Computed values

## Ti2Ni [Fd-3m]
PBE results
N(E) within ~0.4 eV of EF: 1.478 states/eV per atom

## ordered In0.5Ga0.25Al0.25N [#6], +1.8% shear strain between [001] and [010]
HSE06@PBE results
calculated VBM–CBM gap: 1.83 eV

## K3CrV2O8 [#164]
r2SCAN results
net magnetization: 0.00 μB/atom

## HfZrNbS6 [#156]
r2SCAN+rVV10 results
N(E) within ~0.2 eV of EF: 0.283 states/eV per atom

## Re4S4SeTe3 [Pm]
PBE+D3(BJ) results
atomic volume: 20.1 Å³ per atom

## GaS [#160]
PET-MAD-S 1.6 (machine-learned potential) results
remark: doubtful: it includes the strain energy of another functional's geometry
formation energy from the elements: -0.80 eV/atom
experiment: GaS (P63/mmc): formation enthalpy -210 kJ/mol, or -1.088 eV/atom (298 K)

## ordered ScIn0.5Ga0.5O3 [#8]
PBE results
atomic volume: 12.2 Å³ per atom

## MgHfTiO5 [Amm2], -1% biaxial strain in the (100) plane
PBEsol results
E(ε) − E(0): 2.780 meV per atom
average in-plane normal stress (+ tensile, − compressive): -3.659 GPa

## ZrNCl [#166], at 4.5 GPa
SCAN results
calculated lowest direct bandgap: 2.512 eV
experiment: ZrNCl (R-3m) at ambient pressure: smallest direct gap 3.4 eV (at an unstated temperature, by optical absorption)

## Si [#206]
PET-OMAD-S (machine-learned potential) results
atomic volume: 18.0 Å³ per atom
experiment: volume 18.26 Å³/atom (diffraction)

## InAs [#205]
RPBE results
atomic volume: 28.5 Å³ per atom
experiment: InAs (F-43m): volume 27.79 Å³/atom (diffraction)

## ordered WSe1.5S0.5 [#8], +3% biaxial strain in the (100) plane
r2SCAN+rVV10 results
remark: doubtful
electron effective mass m*: 0.44 m₀

## GeBi2Sb2Te7 [#164]
LDA results
remark: doubtful: the gap is so narrow that the bands may be inverted
electron effective mass m*: 0.09 m₀

## PdNiS2 [Pmm2]
PBEsol results
formation energy from the elements: -0.39 eV/atom

## ordered SnS0.125Se0.5Te0.375 [#6]
r2SCAN+rVV10 results
density ρ: 6.020 g cm⁻³
average nearest-neighbor distance: 2.776 Å
length of lattice vector a: 9.403 Å
unit-cell edge length b: 4.213 Å
c-axis length: 11.70 Å
interaxial angle β in the conventional cell: 90.58 deg

## cooperite (PtS), +0.75% biaxial strain in the (001) plane
PBE results
remark: without LO-TO splitting
highest Γ-point phonon frequency: 452 cm-1